{"formula": "AuGaPAs", "sg": "P3m1", "case": "on the lattice of InGaPAs", "xc": "PBEsol", "mean distance to the nearest neighbour [Å]": 2.463, "mean distance from the Au site to its 4 nearest neighbours [Å]": 2.502}
{"formula": "rocksalt SrTe", "case": "[001] axis strained uniaxially by -3%", "xc": "PET-MAD-S 1.6+D3(BJ) (machine-learned potential)", "volume [Å³ per atom]": 35.9}
{"formula": "KSnAs", "sg": "P63mc", "xc": "PBEsol", "lattice constant a [Å]": 4.105, "lattice constant c [Å]": 12.73, "density [g/cm³]": 4.161, "mean distance to the nearest neighbour [Å]": 2.903, "lab value": "a = 4.1, c = 12.824 Å (298 K, powder XRD)"}
{"formula": "YScIn2N4", "sg": "R3m", "xc": "PBEsol", "lowest optical phonon at the zone centre (negative if imaginary) [cm⁻¹]": 88.72, "mean electronic relative permittivity": 9.919, "mean lattice thermal conductivity at 300 K [W/(m K)]": 6.968, "lattice thermal conductivity across the c axis at 300 K [W/(m K)]": 8.000, "mean lattice thermal conductivity at 300 K with a single isotope of each element [W/(m K)]": 6.971, "long-wavelength refractive index (mean over directions)": 3.149}
{"formula": "D022 TiAl3", "sg": "I4/mmm", "case": "uniaxially strained by +1.6% along [001], zero transverse strain", "xc": "PET-MAD-S 1.6 (machine-learned potential)", "energy relative to the unstrained cell [meV/atom]": 2.440, "uniaxial stress, positive in tension [GPa]": 3.136}
{"formula": "ordered In0.5Sc0.5N", "sg": "R3m", "xc": "SCAN", "calculated band gap [eV]": 1.62}
{"formula": "Os", "sg": "P63/mmc", "case": "at 3 GPa", "xc": "PET-OMAD-S (machine-learned potential)", "shear modulus (Hill average) [GPa]": 243.7, "Young's modulus (Hill average) [GPa]": 604.6, "elastic constant C11 [GPa]": 721.0, "elastic constant C12 [GPa]": 231.1, "elastic constant C13 [GPa]": 191.1, "elastic constant C33 [GPa]": 829.1, "lab value": "Os (P63/mmc) at ambient pressure: shear modulus 275.2 GPa (single crystal, Hill average of measured single-crystal constants), C11 749.5 GPa (single crystal, 300 K), C12 229.9 GPa (single crystal, 300 K), C13 217.8 GPa (single crystal, 300 K), C33 819.9 GPa (single crystal, 300 K); Os (hexagonal, P63/mmc) at ambient pressure: Young's modulus 620 GPa (298 K)"}
{"formula": "cubic InP", "sg": "F-43m", "case": "under biaxial strain of +2% in the (111) plane", "xc": "GFN1-xTB (tight binding)", "energy relative to the unstrained cell [meV/atom]": 7.865, "mean in-plane stress, positive in tension [GPa]": 2.334}
{"formula": "SrPd2Si2", "sg": "I4/mmm", "xc": "PBEsol", "density of states within about 0.2 eV of the Fermi level [states/eV per atom]": 0.561, "shear modulus (Hill average) [GPa]": 47.36, "Young's modulus (Hill average) [GPa]": 123.1, "elastic constant C11 [GPa]": 167.1, "elastic constant C12 [GPa]": 58.99, "elastic constant C13 [GPa]": 79.74}
{"formula": "Nb2GaC MAX phase", "sg": "P63/mmc", "xc": "rev-vdW-DF2", "density of states within about 0.2 eV of the Fermi level [states/eV per atom]": 0.429}
{"formula": "chalcopyrite CuGaSe2", "sg": "I-42d", "xc": "PET-OMAD-S (machine-learned potential)", "remark": "without LO-TO splitting", "top optical phonon [cm⁻¹]": 239, "lab value": "highest zone-centre phonon 273 cm⁻¹ (chalcopyrite, single crystal, E mode, Raman)"}
{"formula": "cubic Rb2S", "xc": "LDA", "static permittivity": 5.9}